Computed values

According to r²SCAN+rVV10, CsRbCd3Te4 (Ima2) has a K$_{0}$ of 20 GPa.
At the r²SCAN+rVV10 level, gallium(III) antimonide-I (temperature: 300) shows a phonon thermal conductivity κ$_{ph}$ in the direction where it is highest, from the Boltzmann equation with r2SCAN at 300 K of 37.87 W m-1 K-1, an average lattice thermal conductivity κ$_{L}$ at 300 K without isotope scattering (Boltzmann transport equation, r2SCAN) of 38.84 W m-1 K-1, a four-phonon scattering fraction for heat-carrying modes at 300 K from the Boltzmann transport equation with r2SCAN of 21.9 %, a Λ at κ$_{cum}$/κ$_{L}$ = 0.5 (r2SCAN phonon BTE, 300 K) of 450.5 nm, a lattice thermal conductivity κ$_{a}$ at 300 K from r2SCAN BTE calculations of 37.87 W m-1 K-1 and a BTE-calculated b-direction phonon thermal conductivity κ$_{ph}$ at 300 K in r2SCAN of 37.87 W m-1 K-1. When it is measured, the thermal conductivity is 40 W/(m K) (300 K).